Computed values

DFT-PBEsol gives intermetallic Sr2NiCu in R3m, #160 a volume of 28.8 Å^3/atom.
DFT (r2SCAN) gives Au3SF2 in Immm, #71 a volume of 17.0 Å^3/atom.
DFT-PBEsol gives Sr2ZnO2I2 in C2/m, #12 a volume of 24.0 Å^3/atom.
hybrid DFT (HSE06) gives platinum palladium silicide (PtPdSi4) in P4/mmm, #123 a volume of 15.8 Å^3/atom.
PET-OMat-S (machine-learned potential) gives cubic perovskite BaMoO3 in Pm-3m (+1% uniaxial strain along [001]) a volume of 14.2 Å^3/atom.
SCAN gives γ′-TaCo3 (+1.5% biaxial strain in the (001) plane) a volume of 11.7 Å^3/atom. As measured, unstrained TaCo3 (Pm-3m) has a volume of 12.36 Å³/atom (diffraction).
SCAN predicts that intermetallic TiPtPd2 in P4/mmm, #123 has a volume of 14.6 Å^3/atom.
DFT (r2SCAN) gives SrLiBi in I41md a volume of 30.5 Å^3/atom.
OFR2 predicts that intermetallic Mo3Ru in P4/mmm, #123 has a volume of 15.0 Å^3/atom.
mBEEF predicts that Li2YO6I in R-3, #148 has a volume of 11.5 Å^3/atom.
optPBE-vdW gives Zr2TiGeO8 in Pmmm, #47 a volume of 11.9 Å^3/atom.
TM predicts that hafnium molybdenum vanadium carbide (HfMo2VC4) in P4/mmm, #123 has a volume of 10.4 Å^3/atom.
DFT (LDA) gives RuRh3 in P4/mmm a volume of 13.2 Å^3/atom.
GFN1-xTB (tight binding) gives Ga2AlP2As in I-4m2, #119 (at 2 GPa) a volume of 21.8 Å^3/atom.
MACE-MPA-0 (machine-learned potential) gives Sc2SbO2 in I4/mmm, #139 a volume of 16.8 Å^3/atom.
AM05 predicts that ordered Mg0.5Cd0.5Se in I-42d, #122 has a volume of 27.5 Å^3/atom.